Simulation summary

1. S2Se4Sn3 (No. 156), -0.5% uniaxial strain along [0001]: SevenNet-l3i5+D3(BJ) (machine-learned potential) volume per atom 24.9 A^3/atom
2. CoMgO2 (No. 123): BLYP (remark: not the ground state) volume per atom 9.7 A^3/atom
3. titanium nitride (TiN), -1.2% biaxial strain in the (111) plane: GFN1-xTB (tight binding) volume per atom 9.1 A^3/atom; vs experiment: unstrained TiN (Fm-3m): volume = 9.51 Å³/atom (diffraction)
4. copper monotelluride (CuTe) (No. 160): PBEsol volume per atom 20.6 A^3/atom; vs experiment: CuTe (Pmmn): volume = 22.45 Å³/atom (diffraction)